* CuP₂VSe₆ [C2]: rev-vdW-DF2 (remark: doubtful: the average over energy may be far from the value at the Fermi level itself, and can even change the other way) N(E) within ~0.2 eV of E_F 0.484 states/eV per atom
* InTe [Fm-3m]: r2SCAN mean atomic volume 30 Å³/atom; vs expt.: volume = 29.22 Å³/atom (diffraction)
* Ru₅Rh₃ [Im-3m]: PBEsol crystallographic density D_x 12.23 g/cm3, average nearest-neighbor distance ⟨d_NN⟩ 2.618 Å, a-axis lattice constant 6.046 Å, mean bond length between the Rh site and its 8 nearest neighbours 2.618 Å
* SnPt₃Se₈, 2D sheet: HSE06 VBM depth below vacuum 6.2 eV